r²SCAN run on Ba3In2As4 (C2/c, monoclinic) (remark: doubtful) finished: static dielectric constant = 20
r²SCAN run on LaLuSe3 (Pnma, orthorhombic) finished: volume = 28 Å³ per atom
r²SCAN run on Mg2V2O7 (P-1) (remark: without LO-TO splitting) finished: highest zone-center phonon = 1040 cm⁻¹
PBEsol run on AgCuTlInS4 (I-4, tetragonal) (remark: without LO-TO splitting) finished: highest zone-center phonon = 313 cm⁻¹
HSE06 run on LaNi2Ga2 (I4/mmm, tetragonal) finished: volume = 18 Å³ per atom
PBEsol run on FeB2 (Pmmn) finished: density = 5.728 g/cm³, mean distance to the nearest neighbour = 1.869 Å, lattice constant a = 2.752 Å, lattice constant b = 4.373 Å, lattice constant c = 3.733 Å, mean distance from the Fe site to its 8 nearest neighbours = 2.053 Å
LAK run on K4ZnNiSe4 (C2/m, monoclinic) (remark: doubtful: it includes the strain energy of another functional's geometry) finished: formation energy = -1.0 eV per atom
r2SCAN0 run on K2IClF2 (I4mm, tetragonal) finished: calculated band gap = 3.6 eV
HSE06 run on BaInZn2Ge (Imm2) finished: volume = 24 Å³ per atom
PBEsol run on In2GaN3 (P-3m1, trigonal) (remark: without LO-TO splitting) finished: highest zone-center phonon = 558 cm⁻¹
HSE06+D3 run on Au2SnBr6 (R-3, rhombohedral), pressurized to 4 GPa finished: volume = 25 Å³ per atom
r²SCAN run on BaAlGaSe4 (Ama2), -1.5% uniaxial strain along [001] finished: lowest optical phonon at the zone centre (negative if imaginary) = 33.02 cm⁻¹, mean electronic relative permittivity = 5.018, long-wavelength refractive index (mean over directions) = 2.240
PBEsol run on PtNi3O6 (R3) finished: elastic constant C44 = 92.95 GPa, largest spin moment on one atom = 1.251 μB, Poisson's ratio (Hill average) = 0.336, longitudinal speed of sound in a polycrystal = 6.404 km/s, transverse speed of sound in a polycrystal = 3.182 km/s, elastic Debye temperature = 501.6 K
PBEsol run on Fe5Ir (Cmmm, orthorhombic) (remark: without LO-TO splitting) finished: highest zone-center phonon = 312 cm⁻¹
PET-OMAD-S (machine-learned potential) run on Ba2AuO2F (R-3m, rhombohedral) finished: lowest optical phonon at the zone centre (negative if imaginary) = 44.43 cm⁻¹
r2SCAN+D3(BJ) run on TiNbSe (P4/nmm, tetragonal) finished: volume = 18 Å³ per atom
HSE06 run on NbCoPd (Imm2, orthorhombic) (remark: doubtful; without LO-TO splitting) finished: highest zone-center phonon = 241 cm⁻¹
HSE06 run on Na2AgAuF8 (Fmmm, orthorhombic) finished: calculated band gap = 2.9 eV
LDA run on LiMoOsAl (F-43m, cubic) finished: lowest optical phonon at the zone centre (negative if imaginary) = 197.8 cm⁻¹
HSE06 run on B1 SrO finished: calculated band gap = 4.7 eV; vs observed: band gap 5.8 eV
optB88-vdW run on Ba2HFBr2 (P-4m2, tetragonal) finished: electron effective mass = 0.59 electron masses
r2SCAN+D4 run on Hg3ZnSeTe3 (Pmm2, orthorhombic), +2.4% biaxial strain parallel to (001), zero out-of-plane strain finished: energy relative to the unstrained cell = 10.58 meV/atom, mean in-plane stress, positive in tension = 2.100 GPa
PBEsol run on Ti3Mo5 (Im-3m, cubic) finished: lowest optical phonon at the zone centre (negative if imaginary) = 164.5 cm⁻¹, electron-phonon coupling constant λ = 0.952, electrons' mean free path at 300 K = 3.376 nm
r²SCAN run on Hf2VC2 (R-3m, rhombohedral) finished: density = 10.83 g/cm³, mean distance to the nearest neighbour = 2.184 Å, lattice constant a = 3.184 Å, lattice constant c = 22.63 Å, mean distance from the Hf site to its 3 nearest neighbours = 2.199 Å
r²SCAN run on BaCaGe4O10 (P1) finished: volume = 12 Å³ per atom
HISS run on ScPd2Sb (I4/mmm, tetragonal) finished: density of states within about 0.2 eV of the Fermi level = 0.114 states/eV per atom
LDA run on VGeBi (I4mm) finished: lowest optical phonon at the zone centre (negative if imaginary) = 71.32 cm⁻¹
r²SCAN run on HfV3C4 (Pm-3m, cubic) finished: density of states within about 0.2 eV of the Fermi level = 0.533 states/eV per atom, shear modulus (Hill average) = 203.9 GPa, Young's modulus (Hill average) = 494.7 GPa, elastic constant C11 = 593.9 GPa, elastic constant C12 = 134.3 GPa, elastic constant C44 = 188.2 GPa
Stillinger-Weber (force field) run on CdZn2S3 (P3m1), +1.6% biaxial strain in the (11-20) plane finished: energy relative to the unstrained cell = 4.499 meV/atom, mean in-plane stress, positive in tension = 2.014 GPa
LAK run on Pb4ZnS3Se2 (R3m, rhombohedral), lattice fixed to that of Pb4CdS3Se2 finished: calculated band gap = 1.2 eV
r2SCAN+rVV10 run on YZn2Ge (P4/mmm, tetragonal), +2.4% biaxial strain parallel to (001), zero out-of-plane strain finished: density of states within about 0.2 eV of the Fermi level = 0.280 states/eV per atom, mean Fermi velocity = 9.516 10⁵ m/s
PBEsol run on delafossite AgInO2, uniaxially strained by +1% along [11-20] (remark: without LO-TO splitting) finished: highest zone-center phonon = 600 cm⁻¹; vs observed: unstrained AgInO2 (3-layer polytype, R-3m): highest zone-centre phonon 614 cm⁻¹ (powder, Raman)